Simulation summary

Within optB88-vdW, a sheet of SnI₂O₆F₂ (P2₁) (N = 2 layers) (remark: doubtful) is found to have a VBM depth below vacuum of 7.80 eV. Within DFT-LDA, the (110) face of carbon nitride imide (HC₂N₃) (11.6-Å-thick slab) is found to have a VBM depth below vacuum of 6.96 eV. A sheet of Bi₅SbS₄Te₅ (Cm) (N = 2 layers) was studied in HSE06+D3(BJ) (remark: doubtful), where its VBM depth below vacuum equals 6.00 eV. a MgHg₂ZnS₄(112̄0) slab (R3m) (4.0-Å-thick slab) was studied in r2SCAN meta-GGA, where its VBM depth below vacuum equals 6.14 eV. A sheet of AgC₄N₃ (silver(I) tricyanomethanide) (Ima2) (1 monolayer) was studied in rVV10, where its VBM depth below vacuum equals 5.90 eV. Within HSE06@PBE, a CaZn₂P₂(101̄1) slab (P3̄m1) (6.1-Å-thick slab) is found to have a VBM depth below vacuum of 5.33 eV. When CaZn2P2 (P-3m1) is measured, the ionisation energy is 5 eV (powder, photoelectron yield spectroscopy). Within r2SCAN meta-GGA, the (001) face of HfGeO₄ (hafnium germanate) (P2₁2₁2) (11.0-Å-thick slab) is found to have a VBM depth below vacuum of 4.40 eV. Within r2SCAN+D3(BJ), a HgGaSbTe(112̄0) slab (R3m) (8.9-Å-thick slab) is found to have a VBM depth below vacuum of 5.02 eV. Within HISS, a Li₃Tl₂Br₅(010) slab (C2/m) (6.3-Å-thick slab) is found to have a VBM depth below vacuum of 7.11 eV. Within HISS, the (001) face of Na₃ScF₆ (sodium hexafluoroscandate) (P2₁/c) (16.2-Å-thick slab) is found to have a VBM depth below vacuum of 9.99 eV. Within r2SCAN meta-GGA, a BaOsF₆(112̄0) slab (R3̄) (11.2-Å-thick slab) is found to have a VBM depth below vacuum of 5.54 eV. Within DFT (PBEsol), the (010) surface of Ga4Se3Te3 (Cm) (6.1 Å film) is found to have a VBM depth below vacuum of 5.37 eV. Within HSE06 hybrid DFT, a Sc₂InAlN₄(110) slab (P4mm) (11.1-Å-thick slab) is found to have a VBM depth below vacuum of 4.41 eV. Within HSE06 hybrid DFT, a Pb₂CdSnTe₄(110) slab (P4mm) (15.8-Å-thick slab) is found to have a VBM depth below vacuum of 4.60 eV. an InAlPAs(010) slab (Cm) (8.2-Å-thick slab) was studied in HSE06 hybrid DFT, where its VBM depth below vacuum equals 5.78 eV. A sheet of AsNbO₄ (P1̄) (N = 2 layers) was studied in HISS+SOC, where its VBM depth below vacuum equals 7.55 eV. a RuIr₂Cu₂Al₄(100) slab (I4̄m2) (4.0-Å-thick slab) was studied in r2SCAN meta-GGA, where its VBM depth below vacuum equals 4.42 eV. Within SG4, a sheet of Mo₃S₂Se₃Te (Cm) (1 monolayer) (remark: doubtful) is found to have a VBM depth below vacuum of 4.96 eV. Within HSE06 hybrid DFT, an Y₂CS(112̄0) slab (P6₃/mmc) (7.3-Å-thick slab) is found to have a VBM depth below vacuum of 3.58 eV. Within PBEsol+D3(BJ), a sheet of Sb₂SeTe₂ (P1̄) (N = 2 layers) is found to have a VBM depth below vacuum of 4.97 eV. Within r2SCAN-L, the (0001) surface of CaO (P63/mmc) (9.5 Å film) is found to have a VBM depth below vacuum of 4.39 eV. A (11-20) film of SrAlSiH (slab thickness of about 8 Å) was studied in HISS, where its VBM depth below vacuum equals 4.35 eV. a Cd₂Zn₃Se₂Te₃(010) slab (Cm) (4.3-Å-thick slab) was studied in HSE06 hybrid DFT, where its VBM depth below vacuum equals 6.05 eV. A sheet of MoO₂Cl₂ (molybdenum dioxydichloride) (Cc) (N = 2 layers) was studied in HSE06 hybrid DFT, where its VBM depth below vacuum equals 8.96 eV.